DFT results

Crystal; Symmetry; Case; observed; Method; Result
Ge2H6O2S; Cmcm; -; -; HSE06+D3; effective mass of electrons 0.77 m_e
Ir1 O6 Sr2 Zr1; C2/m, #12; 4 GPa; -; r2SCAN; "distance from O to its farthest first-shell neighbor 2.057 Å; volume strain εV -2.117 %"
tetrataenite (FeNi); -; -; volume = 11.49 Å³/atom (diffraction); MEAM (force field); cell volume per atom 11.5 Å^3/atom
B1 Pt4 U1; P6/mmm, #191; +0.5% biaxial strain parallel to (11-20); -; PBEsol; cell volume per atom 15.9 Å^3/atom